Simulation summary

Calculations on FeOCl (iron oxychloride) in P2/c, #13 with rev-vdW-DF2 yield a maximum atom-resolved spin moment of 3.552 μ_B.
With DFT (PBE), we obtain for the (10-10) surface of LiMg2 in R32 (6.3 Å film) a mean nearest-neighbour distance of 3.036 Å, a height difference between the highest and lowest nuclei in the film of 4.894 Å and a minimum atomic pair distance r_min of 3.002 Å.
Calculations on the (11-20) facet of GaInS3 in R3c, #161 (12.9 Å thick layer) with PW91 yield a computed band gap of 1.33 eV. As measured, bulk GaInS3 (P61) has a band gap of 2.73 eV (imaging spectroscopic ellipsometry).
Calculations on the (1 0 0) facet of ScInO3 in C2/m, #12 (5.7 Å thick layer) with DFT (PBEsol) yield a specific surface energy of 0.98 J m⁻².
With PET-MAD-S 1.6 (machine-learned potential), we obtain for SiGe4C7 in Cm an elastic-constant Debye temperature T_D of 524.2 K.
With DFT (PBE), we obtain for spinel magnesium indium oxide in Fd-3m, #227 (remark: doubtful) a hole conductivity effective mass (directional harmonic mean) of 1.474 m₀.
Calculations on Pb-site In in A15 PbNb3 (25% In doping) with LAK (remark: doubtful) yield a DOS within ~0.4 eV of E_F of 1.059 states/eV per atom.
With vdW-DF-cx, we obtain for the (0 0 1) facet of MoSi2-type AlAu2 (17.5 Å thick layer) a specific surface energy of 1.80 J m⁻².